Relaxed structures from a DFT study of Ta on Zr's site in ZrO2 (P21/c)

They can include metastable forms and reference structures, such as a clean host or a free molecule. Learned potentials proposed many of the starting structures, and made any amorphous part.

A periodic cell (O48TaZr23, charge +1), relaxed in DD-RSH-CAM with forces of up to 0.17 eV/Å left:
72
Lattice="6.0144 -5.2253 -5.2696 6.0144 5.2253 -5.2696 3.4302 0 10.5104" pbc="T T T"
O 8.577 0.922 -7.135
Zr 10.241 -0.241 -6.791
Zr 7.346 -2.83 -6.388
Zr 7.377 2.382 -6.379
O 9.043 -1.725 -6.019
O 10.947 1.283 -5.437
O 6.223 -1.272 -5.133
O 11.372 -1.273 -5.141
O 6.272 4.033 -5.052
O 8.088 -3.606 -4.455
O 8.134 1.699 -4.5
Zr 9.842 -2.39 -4.156
Zr 9.813 2.834 -4.185
Zr 12.086 0.225 -3.756
Zr 6.931 0.222 -3.741
O 8.613 -0.938 -3.413
O 5.429 -3.925 -2.836
O 10.527 1.34 -2.797
O 5.377 1.358 -2.768
O 5.78 -1.353 -2.503
O 10.955 -1.346 -2.515
O 5.839 3.934 -2.51
O 7.656 -4.344 -1.933
O 2.54 0.921 -1.851
O 7.701 0.907 -1.873
O 12.857 0.923 -1.887
Zr 14.539 -0.214 -1.558
Zr 4.236 -0.213 -1.53
Zr 9.397 -0.223 -1.546
Zr 6.494 -2.818 -1.11
Zr 6.509 2.389 -1.111
O 3.043 -1.697 -0.774
O 8.194 -1.713 -0.795
O 8.196 3.53 -0.792
O 10.096 1.272 -0.159
O 4.934 1.276 -0.138
O 5.367 -1.273 0.13
O 10.518 -1.273 0.117
O 7.276 -3.541 0.73
O 12.426 1.692 0.742
O 7.267 1.704 0.756
Zr 8.958 -2.387 1.086
Zr 8.963 2.836 1.092
Ta 0.915 0.246 1.529
Zr 6.066 0.228 1.513
Zr 11.221 0.22 1.503
O 2.51 -0.873 1.818
O 7.751 -0.919 1.845
O 7.761 4.312 1.847
O 12.913 -0.928 1.861
O 9.656 -3.878 2.486
O 4.497 1.339 2.49
O 9.672 1.336 2.472
O 4.871 -1.337 2.748
O 10.088 -1.341 2.752
O 10.082 3.885 2.774
O 6.832 0.914 3.388
Zr 3.376 -0.216 3.736
Zr 8.529 -0.213 3.713
Zr 5.627 -2.836 4.145
Zr 5.645 2.391 4.156
O 7.329 -1.701 4.471
O 7.369 3.521 4.487
O 9.269 -3.977 5.146
O 4.075 1.269 5.112
O 9.241 1.293 5.107
O 4.504 -1.27 5.394
O 6.405 1.71 6.028
Zr 8.082 -2.373 6.336
Zr 8.103 2.84 6.36
Zr 5.204 0.227 6.782
O 6.893 -0.905 7.107

A periodic cell (O48TaZr23, net moment 1 μB), relaxed in DD-RSH-CAM with forces of up to 0.17 eV/Å left:
72
Lattice="6.0144 -5.2253 -5.2696 6.0144 5.2253 -5.2696 3.4302 0 10.5104" pbc="T T T"
O 8.562 0.914 -7.132
Zr 10.254 -0.22 -6.8
Zr 7.354 -2.84 -6.375
Zr 7.362 2.393 -6.373
O 9.047 -1.712 -6.035
O 10.953 1.272 -5.411
O 6.223 -1.267 -5.13
O 11.372 -1.276 -5.136
O 6.285 3.955 -5.13
O 8.095 -3.55 -4.492
O 8.134 1.68 -4.508
Zr 9.811 -2.392 -4.169
Zr 9.804 2.842 -4.171
Zr 6.925 0.228 -3.745
Zr 12.081 0.222 -3.749
O 8.614 -0.923 -3.409
O 5.373 -3.891 -2.767
O 10.528 1.341 -2.781
O 5.379 1.358 -2.774
O 5.79 -1.342 -2.499
O 10.948 -1.344 -2.506
O 5.816 3.907 -2.495
O 7.65 -4.339 -1.902
O 2.549 0.916 -1.867
O 7.7 0.912 -1.868
O 12.858 0.922 -1.881
Zr 4.236 -0.22 -1.534
Zr 9.393 -0.222 -1.541
Zr 14.558 -0.213 -1.548
Zr 6.486 -2.828 -1.106
Zr 6.499 2.393 -1.112
O 3.052 -1.708 -0.782
O 8.196 -1.71 -0.79
O 8.189 3.531 -0.78
O 10.094 1.273 -0.153
O 4.937 1.271 -0.144
O 5.367 -1.269 0.133
O 10.515 -1.271 0.124
O 7.273 -3.537 0.749
O 7.266 1.702 0.76
O 12.419 1.7 0.75
Zr 8.956 -2.388 1.087
Zr 8.961 2.843 1.09
Ta 0.901 0.234 1.545
Zr 6.065 0.229 1.514
Zr 11.22 0.224 1.515
O 2.557 -0.937 1.848
O 7.752 -0.916 1.844
O 12.906 -0.92 1.854
O 7.758 4.31 1.854
O 9.664 -3.881 2.477
O 4.499 1.338 2.484
O 9.661 1.342 2.474
O 10.088 3.887 2.748
O 4.909 -1.335 2.758
O 10.08 -1.338 2.754
O 6.834 0.919 3.388
Zr 3.368 -0.223 3.717
Zr 8.528 -0.218 3.72
Zr 5.634 -2.837 4.15
Zr 5.646 2.393 4.157
O 7.33 -1.701 4.473
O 7.348 3.543 4.486
O 9.241 -3.956 5.127
O 4.078 1.273 5.107
O 9.231 1.279 5.102
O 4.502 -1.267 5.385
O 6.413 1.715 6.021
Zr 8.099 -2.39 6.347
Zr 8.127 2.872 6.35
Zr 5.216 0.232 6.77
O 6.9 -0.909 7.1

A periodic cell (O48TaZr23, charge -1), relaxed in HSE06 with forces of up to 0.12 eV/Å left:
72
Lattice="6.0144 -5.2253 -5.2696 6.0144 5.2253 -5.2696 3.4302 0 10.5104" pbc="T T T"
O 8.518 0.855 -7.085
Zr 10.282 -0.218 -6.805
Zr 7.377 -2.855 -6.377
Zr 7.352 2.396 -6.383
O 9.079 -1.749 -6.09
O 10.935 1.268 -5.373
O 6.272 -1.275 -5.159
O 11.411 -1.271 -5.166
O 6.298 3.948 -5.192
O 8.127 -3.509 -4.502
O 8.102 1.738 -4.467
Zr 9.81 -2.409 -4.199
Zr 9.814 2.856 -4.175
Zr 6.927 0.218 -3.757
Zr 12.069 0.221 -3.755
Ta 6.856 -4.959 -3.705
O 8.653 -0.875 -3.457
O 5.371 1.355 -2.78
O 10.51 1.351 -2.765
O 5.236 -3.908 -2.699
O 5.831 -1.34 -2.524
O 10.977 -1.343 -2.527
O 5.85 3.88 -2.528
O 7.634 -4.359 -1.871
O 2.55 0.871 -1.862
O 12.851 0.891 -1.864
O 7.688 0.877 -1.843
Zr 4.256 -0.232 -1.552
Zr 9.407 -0.225 -1.552
Zr 14.581 -0.225 -1.564
Zr 6.478 -2.837 -1.121
Zr 6.492 2.39 -1.13
O 3.08 -1.748 -0.829
O 8.219 -1.741 -0.831
O 8.218 3.498 -0.831
O 4.941 1.263 -0.152
O 10.08 1.266 -0.148
O 5.395 -1.266 0.107
O 10.542 -1.27 0.1
O 7.264 -3.51 0.775
O 7.259 1.729 0.781
O 12.409 1.716 0.772
Zr 8.978 -2.399 1.075
Zr 8.98 2.839 1.071
Zr 6.065 0.225 1.502
Zr 11.222 0.22 1.514
O 2.596 -0.868 1.796
O 7.779 -0.891 1.801
O 12.92 -0.897 1.815
O 7.785 4.335 1.807
O 9.663 -3.895 2.474
O 4.495 1.342 2.486
O 9.639 1.347 2.475
O 10.1 -1.356 2.726
O 4.947 -1.341 2.734
O 10.124 3.878 2.705
O 6.827 0.886 3.406
Zr 3.378 -0.219 3.685
Zr 8.549 -0.231 3.712
Zr 5.641 -2.838 4.148
Zr 5.642 2.394 4.141
O 7.361 -1.732 4.434
O 7.354 3.517 4.44
O 9.202 -3.953 5.115
O 4.065 1.268 5.105
O 9.218 1.262 5.105
O 4.533 -1.266 5.351
O 6.407 1.739 6.031
Zr 8.162 -2.428 6.34
Zr 8.15 2.886 6.335
Zr 5.236 0.219 6.749
O 6.944 -0.886 7.053

A periodic cell (O48TaZr23, charge -1), relaxed in DD-RSH-CAM with forces of up to 0.12 eV/Å left:
72
Lattice="6.0144 -5.2253 -5.2696 6.0144 5.2253 -5.2696 3.4302 0 10.5104" pbc="T T T"
O 8.509 0.88 -7.106
Zr 10.267 -0.224 -6.791
Zr 7.379 -2.845 -6.391
Zr 7.358 2.392 -6.374
O 9.051 -1.732 -6.055
O 10.941 1.282 -5.387
O 6.273 -1.267 -5.152
O 11.392 -1.271 -5.156
O 6.233 4.016 -5.124
O 8.206 -3.594 -4.56
O 8.115 1.726 -4.487
Zr 9.817 -2.408 -4.201
Zr 9.808 2.868 -4.172
Zr 4.766 -2.437 -4.147
Zr 6.933 0.222 -3.756
Zr 12.08 0.239 -3.77
Ta 6.885 -4.865 -3.666
O 8.635 -0.914 -3.435
O 10.537 1.349 -2.778
O 5.388 1.37 -2.792
O 5.156 -3.971 -2.697
O 5.796 -1.287 -2.512
O 10.964 -1.339 -2.513
O 5.83 3.905 -2.522
O 7.623 -4.399 -1.874
O 2.566 0.919 -1.905
O 7.714 0.91 -1.883
O 12.884 0.933 -1.907
Zr 9.406 -0.232 -1.554
Zr 14.567 -0.226 -1.559
Zr 4.238 -0.231 -1.543
Zr 6.469 -2.839 -1.187
Zr 6.507 2.394 -1.142
O 3.04 -1.711 -0.787
O 8.198 -1.717 -0.821
O 8.21 3.519 -0.803
O 4.975 1.272 -0.171
O 10.107 1.262 -0.162
O 5.369 -1.265 0.116
O 10.516 -1.28 0.112
O 7.291 -3.558 0.714
O 7.285 1.691 0.738
O 12.444 1.662 0.737
Zr 8.954 -2.406 1.062
Zr 8.969 2.838 1.078
Zr 6.074 0.227 1.49
Zr 11.227 0.221 1.51
O 7.753 -0.931 1.829
O 12.899 -0.943 1.849
O 2.616 -0.83 1.811
O 7.761 4.296 1.839
O 9.676 -3.898 2.458
O 4.518 1.341 2.473
O 9.653 1.342 2.456
O 10.077 -1.356 2.737
O 10.097 3.878 2.744
O 4.937 -1.343 2.755
O 6.849 0.917 3.365
Zr 3.393 -0.235 3.695
Zr 8.54 -0.238 3.712
Zr 5.649 2.387 4.134
Zr 5.662 -2.847 4.159
O 7.357 -1.705 4.476
O 7.334 3.544 4.47
O 9.254 -3.961 5.117
O 4.087 1.262 5.084
O 9.232 1.276 5.093
O 4.519 -1.282 5.379
O 6.424 1.697 5.991
Zr 8.132 2.877 6.344
Zr 5.245 0.215 6.752
O 6.916 -0.928 7.097

A periodic cell (O48TaZr23, charge -1), relaxed in DD-RSH-CAM with forces of up to 0.20 eV/Å left:
72
Lattice="6.0144 -5.2253 -5.2696 6.0144 5.2253 -5.2696 3.4302 0 10.5104" pbc="T T T"
O 8.533 0.885 -7.115
Zr 10.281 -0.213 -6.807
Zr 7.382 -2.849 -6.381
Zr 7.36 2.39 -6.383
O 9.063 -1.718 -6.064
O 10.952 1.276 -5.385
O 11.393 -1.269 -5.152
O 6.261 3.95 -5.174
O 6.258 -1.271 -5.147
O 8.156 -3.544 -4.535
O 8.121 1.711 -4.493
Zr 9.808 -2.403 -4.201
Zr 9.808 2.855 -4.17
Zr 6.934 0.221 -3.759
Zr 12.08 0.226 -3.757
Ta 6.876 -4.943 -3.708
O 8.634 -0.906 -3.431
O 10.529 1.343 -2.777
O 5.39 1.355 -2.796
O 5.24 -3.92 -2.705
O 5.809 -1.325 -2.507
O 10.959 -1.342 -2.514
O 5.82 3.879 -2.512
O 7.64 -4.345 -1.882
O 2.566 0.904 -1.892
O 7.705 0.902 -1.871
O 12.869 0.918 -1.891
Zr 9.402 -0.228 -1.552
Zr 14.577 -0.226 -1.558
Zr 4.244 -0.234 -1.549
Zr 6.484 -2.836 -1.133
Zr 6.5 2.39 -1.136
O 3.056 -1.719 -0.797
O 8.201 -1.719 -0.807
O 8.205 3.518 -0.804
O 4.961 1.27 -0.167
O 10.1 1.266 -0.162
O 5.371 -1.267 0.124
O 10.521 -1.274 0.111
O 7.28 -3.535 0.747
O 12.428 1.683 0.741
O 7.275 1.704 0.754
Zr 8.969 -2.4 1.075
Zr 8.971 2.84 1.075
Zr 6.073 0.228 1.499
Zr 11.228 0.22 1.508
O 2.589 -0.896 1.831
O 7.763 -0.918 1.825
O 12.901 -0.929 1.838
O 7.77 4.309 1.835
O 9.681 -3.896 2.459
O 4.514 1.339 2.47
O 9.657 1.341 2.457
O 10.083 -1.354 2.738
O 10.105 3.878 2.727
O 4.932 -1.341 2.752
O 6.844 0.91 3.377
Zr 3.375 -0.226 3.69
Zr 8.542 -0.232 3.712
Zr 5.65 -2.841 4.149
Zr 5.649 2.389 4.138
O 7.348 -1.706 4.465
O 7.335 3.543 4.464
O 9.23 -3.941 5.101
O 4.081 1.271 5.089
O 9.237 1.266 5.087
O 4.516 -1.273 5.371
O 6.421 1.709 6
Zr 8.165 -2.43 6.346
Zr 8.14 2.886 6.336
Zr 5.244 0.221 6.75
O 6.922 -0.913 7.084
